DFT results

* Si1 V1 Zr1 in P4/nmm, tetragonal: AM05 calculated electronic band gap 0.00 eV
* TiN in P63/mmc, (10-10) surface, 10.1 Å film: PBE calculated electronic band gap 0.00 eV; vs experiment: bulk TiN (phase not stated): band gap 0 eV (metallic, no gap)
* ordered Ge0.5Si0.5O2 in Cmmm, orthorhombic: WC calculated electronic band gap 2.99 eV
* ordered GeS0.5Te0.5 in Cm, monoclinic, (010) face, 4.0 Å thick film: HSE06@PBE calculated electronic band gap 1.68 eV
* Janus SnSSe, isolated sheet, number of layers: 3: PBEsol+D3 calculated electronic band gap 0.67 eV; vs experiment: SnSSe (alloy, P-3m1): band gap 1.59 eV (nanostructure, diffuse reflectance)
* Co1 Ge1 Ni1 Si1 in Pmm2, orthorhombic, (110) face, 8.9 Å thick film: r2SCAN calculated electronic band gap 0.00 eV
* B1 S3 Sc1 in I-4m2, tetragonal, (100) face, 6.8 Å thick film: PBEsol calculated electronic band gap 0.20 eV
* AsSbSTe2 in C2/m, (010) surface, 8.1 Å film: PBE calculated electronic band gap 0.97 eV